We ran MACE-MPA-0 (machine-learned potential) on scandium copper oxide (ScCu7O12) (#204) and found that its volume is 9.7 Å³/atom.

When In4Ta2O11 (P-1) is calculated with DFT (r2SCAN), the volume is 12.6 Å³/atom.

When C44H34N2Se6 (#2) is calculated with DFT (LDA), the volume is 9.6 Å³/atom.

When the V-Ir-Rh-Co compound VIrRhCo (#47) (2 GPa) is calculated with DFT-PBEsol, the volume is 12.4 Å³/atom.

We ran TM on Sr2GeO4 (#139) and found that its volume is 13.1 Å³/atom.

When Ag2CdSiSeTe3 (#8) (P1 configuration, 50% heteroatomic pairs) is calculated with hybrid DFT (HSE06), the volume is 30.1 Å³/atom.

When ytterbium manganese germanide (YbMn2Ge2) (#139) is calculated with DFT-PBEsol (remark: not the ground state), the volume is 16.1 Å³/atom. In experiments on YbMn2Ge2 (I4/mmm), the volume is 17.89 Å³/atom (diffraction).

We ran r2SCAN+D3(BJ)-ATM on C16H11BrO (#14) (1 GPa) and found that its volume is 9.7 Å³/atom. In experiments on C16H11BrO (P21/c) at ambient pressure, the volume is 10.64 Å³/atom (153 K, diffraction).